Computed values

[HSE06 hybrid DFT] RhSc3 in Pnma (remark: doubtful: it includes the strain energy of another functional's geometry): formation energy = -0.67 eV per atom
[DFT (PBEsol)] cubic monocalcium silicate perovskite: volume = 9.1 Å³ per atom [measured: CaSiO3 (P-1): volume 12.56 Å³/atom (diffraction)]
[r2SCAN meta-GGA] Ir2Nb3Ru7 in P-4m2, neutral Ru vacancy (site 4 of 4), 48-atom cell, from the pure elements: formation energy = 2.38 eV
[GW (G₀W₀@r²SCAN)] tetragonal dizinc titanate, P on the Zn site (4-fold site), 1 in 8: calculated gap between filled and empty levels = 1.522 eV
[MGGAC] Ru2Si in Pnma, Pb substituting for Ru (site 1 of 2), 12.5% Pb: density of states within about 0.4 eV of the Fermi level = 0.574 states/eV per atom
[r²SCAN+SOC] GaIn4Pt in P4/mmm: density of states within about 0.4 eV of the Fermi level = 0.315 states/eV per atom
[DFT (PBEsol)] YSi2 (yttrium disilicide) in P6/mmm, Re on the Y site, 12.5% Re: density of states within about 0.4 eV of the Fermi level = 0.402 states/eV per atom
[revTPSS] Ti3AlIr4Co16 in P-43m (remark: doubtful: it includes the strain energy of another functional's geometry): energy of mixing from TiIrCo4 and AlIrCo4 in the F-43m structure = 1.678 meV/atom
[TASK] 1T-tantalum disulphide, I on the S site, 5.56% I: density of states within about 0.4 eV of the Fermi level = 0.266 states/eV per atom
[r²SCAN+rVV10] Co2Sc2Si(010) surface in C2/c, 10.0 Å film: work function = 3.79 eV
[DFT-LDA] Cd6MgSe6Te in R3m, neutral Cd vacancy (site 5 of 6), 42-atom cell, from the pure elements (remark: doubtful: it includes the strain energy of another functional's geometry): formation energy = 3.64 eV
[EAM (force field)] AgAlZr2 in I4/mmm: shear modulus (Hill average) = 21.21 GPa, Young's modulus (Hill average) = 59.43 GPa, elastic constant C11 = 116.9 GPa, elastic constant C12 = 105.1 GPa, elastic constant C13 = 90.67 GPa, elastic constant C33 = 103.8 GPa
[HSE06 hybrid DFT] Al2In2N5Sc in Cm (remark: doubtful): hole mass (harmonic mean over directions) = 1.307 m_e
[r2SCAN meta-GGA] Ga3BN2As2 in Cm, neutral As vacancy (next to 2 B and 2 Ga), 32-atom cell, from the pure elements: formation energy = 2.48 eV
[vdW-DF3-opt2] BiCa2OSbSr2(100) surface in I4mm, 4.8 Å film: ionization potential = 3.30 eV
[PBEsol+DMFT] Co2GePt2Si in P4mm, Ga on the Si site, 1 in 4: largest lasting moment of a d shell in the paramagnet = 0.618 μB, largest instantaneous moment of a d shell = 1.488 μB
[r²SCAN+SOC] La2RhGe in Amm2, neutral Rh vacancy, 24-atom cell, from the pure elements (remark: doubtful: it includes the strain energy of another functional's geometry): formation energy = 1.36 eV
[r2SCAN meta-GGA] AlOTi2 in P63/mmc: lattice constant a = 2.896 Å, lattice constant c = 14.15 Å
[optB88-vdW] HgPd5Se in P4/mmm, I on the Se site, 1 in 4: density of states within about 0.4 eV of the Fermi level = 0.408 states/eV per atom
[rVV10] Hf3Te2 in I4/mmm, sheet, 1 layer: density of states within about 0.2 eV of the Fermi level = 0.570 states/eV per atom
[PET-OMat-S+D3(BJ) (machine-learned potential)] Ag2GeTe3 in Cmc21: volume = 30.7 Å³ per atom
[DFT (PBEsol)] CdMgO4Zn2 in I-42m, neutral Cd vacancy, 32-atom cell, from the pure elements (remark: doubtful: the cell, or its vacuum, may be too small for this result): formation energy = 4.60 eV
[r2SCAN meta-GGA] C2CrNb2W in P4mm: formation energy = -0.41 eV per atom
[SOGGA] Al10Cu2Pt3 in C2/m, neutral Pt antisite on the Al site (site 1 of 5), 45-atom cell, from the pure elements (remark: doubtful: it includes the strain energy of another functional's geometry): formation energy = 1.05 eV